| Crystal | Space group | System | Theory | Remark | Result | expt. |
|---|---|---|---|---|---|---|
| RaPo3 | P4/mbm | (100) surface, 16.5 Å film | HSE06 | - | surface energy 0.21 J/m2 | - |
| YRu2GeP | I4mm | neutral Y monovacancy, relative to the pure elements, supercell of 25 atoms | HSE06 | doubtful: it includes the strain energy of another functional's geometry | formation energy 4.78 eV | - |
| westerveldite (FeAs) | - | (0 0 1) surface plane, 5.9 Å thick layer | HSEsol | not the ground state | calculated band gap 0.00 eV | bulk FeAs (Pnma): band gap 0 eV (metallic, no gap) |
| W2Ir3RhAl2 | I4mm | - | LDA | - | formation energy -0.64 eV/atom | - |
| Ca2HgI4 | R-3m | - | rVV10 | - | bulk modulus 14 GPa | - |
| La5Pd2Au | I4/mcm | neutral La monovacancy (12-fold site), relative to the pure elements, supercell of 32 atoms | PBEsol | - | formation energy 1.41 eV | - |
| MoTlOI4 | P1 | neutral I monovacancy (site 2 of 2), relative to the pure elements, supercell of 28 atoms | r2SCAN+rVV10 | not the ground state | formation energy 1.88 eV | - |
| InAlTe3 | P21/c | (0 1 0) surface plane, 12.2 Å thick layer | r²SCAN | - | calculated band gap 1.18 eV | - |
| Ti2VMoC4 | R3m | (11-20) surface, 6.0 Å film | PBEsol | - | work function 4.11 eV | - |
| B2 VRu | - | Hf replacing Ru, Hf doping level: 6.25% | r²SCAN | - | density of states within about 0.4 eV of the Fermi level 1.378 states/eV per atom | - |
| ordered Cd0.8Zn0.2Se0.6S0.4 | C2 | - | PBEsol+D3(BJ) | - | mean electron effective mass 0.08 m_e | - |
| Heusler NbNi2Ga | - | Hf replacing Nb, 1/8 substitution | PBEsol | - | density of states within about 0.4 eV of the Fermi level 0.668 states/eV per atom | - |